| compound | space group | system | observed | theory | remark | highest-frequency Γ mode without LO–TO splitting [cm-1] |
|---|---|---|---|---|---|---|
| Gd2Si2O7 | C2/m | -0.75% biaxial strain in the (100) plane | - | HSE06 hybrid DFT | without LO-TO splitting | 1068 |
| GaRu₂Ge | Fm3̄m | - | - | PET-OMat-S (machine-learned potential) | without LO-TO splitting | 209 |
| GaTlSSe | P6₃mc | - | - | DFT-LDA | without LO-TO splitting | 295 |
| NiTa₅ | C2/m | - | - | HSE06 hybrid DFT | without LO-TO splitting | 188 |
| Cu2CdSnSTe3 | Cm | at 1.5 GPa | - | r2SCAN meta-GGA | without LO-TO splitting | 300 |
| tiemannite (HgSe) | - | (110) in-plane biaxial strain of +2% | unstrained HgSe (F-43m): highest zone-centre phonon = 133 cm⁻¹ (90 K, Raman scattering) | PBEsol+D3 | without LO-TO splitting | 135 |
| ε1-Cu₃Ge | - | - | - | HSE06 hybrid DFT | without LO-TO splitting | 230 |
| SrCaAuSb | F-43m | +1.5% uniaxial strain along [100] | - | r2SCAN meta-GGA | without LO-TO splitting | 151 |
| SrAg5 | F-43m | at 2 GPa | - | HSE06 hybrid DFT | without LO-TO splitting | 216 |
| SnZrHfC | P3̄m1 | - | - | DFT (PBEsol) | without LO-TO splitting | 591 |
| Co₂CaSiSb | I4mm | (001) in-plane biaxial strain of +1.2% | - | r2SCAN meta-GGA | without LO-TO splitting | 377 |
| Fe₂P₂O₇ | C2/m | - | - | r2SCAN meta-GGA | doubtful: the run may have ended in a false, metastable or unconverged electronic or spin state; without LO-TO splitting | 1154 |
| CdIn2SnO6 | R3 | -1.5% uniaxial strain along [1-100] | - | DFT (PBEsol) | without LO-TO splitting | 602 |
| L12 PdNi₃ | Pm3̄m | - | - | WC | without LO-TO splitting | 301 |
| trirutile Bi₂MgO₆ | - | (001) in-plane biaxial strain of -0.5% | - | PET-OMat-S (machine-learned potential) | without LO-TO splitting | 626 |
| SrB₂PtO₆ | R3̄ | (112̄0) in-plane biaxial strain of +1% | - | r2SCAN meta-GGA | without LO-TO splitting | 1274 |